Calculations on h-MgO [P6<sub>3</sub>/mmc, no. 194] with WC (remark: doubtful: it includes the strain energy of another functional's geometry) yield an energy relative to the rock-salt phase of 79.19 meV atom⁻¹.

Calculations on CdCu<sub>2</sub>O<sub>3</sub> [P3m1, no. 156] with PET-OMat-S (machine-learned potential) yield a mean atomic volume of 13 Å3/atom.

With PBE+U, we obtain for NaNiHf2F11 [C2/m] a maximum spin magnetic moment on a single atom of 1.860 μB.

Calculations on CuLi<sub>2</sub>Sb [F-43m, no. 216] with PBEsol yield a theoretical band-gap energy of 0.5 eV.

Experimentally, As2CdGe (I-42d) has a formation enthalpy of -64.8 kJ/mol. With PBE, we obtain for As<sub>2</sub>CdGe [Amm2, no. 38] a formation energy of 0.0 eV per atom.

Calculations on Co<sub>6</sub>FeMn [P4/mmm, no. 123] with MEAM (force field) (remark: without LO-TO splitting) yield an ω<sub>max</sub>(Γ) of 274 cm^-1.

Calculations on ordered Ta<sub>0.5</sub>Nb<sub>0.5</sub>P [P-6m2, no. 187] (at 16 GPa) with r2SCAN+rVV10 yield a mean atomic volume of 15 Å3/atom.

With SevenNet-0 (machine-learned potential), we obtain for GaInO<sub>6</sub>Sc<sub>2</sub> [P-3m1, no. 164] (remark: without LO-TO splitting) an ω<sub>max</sub>(Γ) of 609 cm^-1.

With GFN1-xTB (tight binding), we obtain for Ge<sub>9</sub>Si<sub>2</sub>Sn [P3m1, no. 156] (ε<sub>biax</sub> = +1.2% in the (0001) plane) a mean atomic volume of 25 Å3/atom.

With PBEsol+D3(BJ)-ATM, we obtain for CO<sub>4</sub>Si [Cmmm, no. 65] a formation energy of -1.1 eV per atom.

With PBE, we obtain for ordered AlP<sub>0.5</sub>As<sub>0.5</sub> [R3m, no. 160] ((0001) in-plane biaxial strain of +2.4%, no out-of-plane cell relaxation) a strain energy E<sub>s</sub> of 13.86 meV atom⁻¹ and a mean in-plane stress (negative in compression) of 4.014 GPa.

Calculations on ordered Ge<sub>0.75</sub>Sn<sub>0.25</sub>O<sub>2</sub> [C2/m, no. 12] with HSE06@PBE yield a theoretical band-gap energy of 3.1 eV.

With PBEsol, we obtain for YGaN2 [P-4m2] (remark: without LO-TO splitting) an ω<sub>max</sub>(Γ) of 601 cm^-1.

Calculations on AsIn<sub>3</sub>P<sub>2</sub> [P3m1, no. 156] with LDA yield a mean atomic volume of 25 Å3/atom.

With PBEsol, we obtain for GeO<sub>2</sub>SnSr<sub>6</sub> [Pmma, no. 51] (Pmma-ordered, unlike-pair fraction 33%) an energy relative to the Imm2 ordering of -1.157 meV atom⁻¹.

With HSE06@PBE, we obtain for Mg3ZnS4 [C2/m] (-1.2% biaxial strain in the (010) plane) a theoretical minimum direct energy gap of 2.995 eV.

Calculations on OSTi<sub>2</sub> [Imm2, no. 44] with PBEsol yield a longest O–X distance (X = first-shell neighbor) of 2.195 Å.

With LDA, we obtain for AlBP<sub>2</sub> [P-4m2, no. 115] a mean atomic volume of 15 Å3/atom.

Calculations on Ga2SeS [P-3m1] with PBE+D3(BJ) yield a lowest Γ-point phonon frequency excluding acoustic modes (imaginary reported as negative) of 23.61 cm^-1.

In experiments on AgF2 (orthorhombic Pbca), a = 5.568, b = 5.831, c = 5.101 Å (single crystal, single-crystal X-ray diffraction, on the paper's own axes). In experiments on unstrained AgF2 (orthorhombic, Pbca), the density is 5.942 g/cm³. With r2SCAN+D3(BJ), we obtain for α-AgF2 [Pbca] (-2% uniaxial strain along [100]) an a-axis length of 5.094 Å, a b-axis lattice constant of 5.679 Å, a cell length c of 5.626 Å, a density ρ of 5.953 g/cm^3, an average nearest-neighbour interatomic distance of 2.087 Å and a shortest bond length from F to its first coordination sphere of 2.087 Å.

Calculations on ordered GaP<sub>0.5</sub>As<sub>0.5</sub> [Cm, no. 8] (ε<sub>biax</sub> = -1% in the (100) plane) with MACE-MPA-0 (machine-learned potential) yield a strain energy E<sub>s</sub> of 2.142 meV atom⁻¹ and a mean in-plane stress (negative in compression) of -1.555 GPa.

With PBE, we obtain for Al<sub>2</sub>LuO<sub>6</sub>Sc [R32, no. 155] a formation energy of -3.2 eV per atom.

With GLLB-SC, we obtain for Br<sub>2</sub>CsFPb [P4/mmm, no. 123] (-2.25% uniaxial strain parallel to [110]) a reciprocal of the direction-averaged inverse hole effective mass of 0.217 m_e.

With PBEsol, we obtain for CrMoO<sub>12</sub>W<sub>2</sub> [Imm2, no. 44] a mean atomic volume of 14 Å3/atom.